We ran CHGNet 0.3.0 (machine-learned potential) on the scandium oxide Sc2O3 [R-3c] (under uniaxial strain of +1% in the [0001] direction) and found that its V/N is 12 Å³ per atom. When unstrained Sc2O3 (Ia-3) is measured, the volume is 11.80 Å³/atom (diffraction).

We ran DFT-PBEsol on the hafnium tantalum silicide HfTa3Si4 [Pm] and found that its density of states within about 0.2 eV of the Fermi energy is 0.501 states/eV per atom.

When GeSi2N4 [R3m] (pressurized to 4 GPa) is calculated with MACE-MPA-0 (machine-learned potential), the V/N is 9 Å³ per atom.

When fluorite-type PtGa2 [Fm-3m] (biaxially strained by +1.6% in the (001) plane) is calculated with SevenNet-0 (machine-learned potential), the energy difference ΔE with respect to the unstrained lattice is -1.003 meV/atom and the avg. in-plane stress (+ = tension) is -0.343 GPa.

When BaSrHfZrO6 [Pmmm] (under uniaxial strain of +1% in the [001] direction) is calculated with DFT-PBEsol, the first-shell O bond distance (max.) is 2.085 Å and the average Poisson strain is -0.263 %.

When wurtzite MgO [P63mc] (at 1.5 GPa) is calculated with rigid-ion Morse (force field), the V/N is 11 Å³ per atom. In the lab, MgO (Fm-3m) at ambient pressure shows a volume of 9.34 Å³/atom (296 K, diffraction).

When intermetallic Ru5Ni [P-6m2] is calculated with DFT-PBEsol, the density of states within about 0.2 eV of the Fermi energy is 1.006 states/eV per atom.

We ran SevenNet-l3i5 (machine-learned potential) on BaSrHf2O6 [Fm-3m] and found that its V/N is 15 Å³ per atom.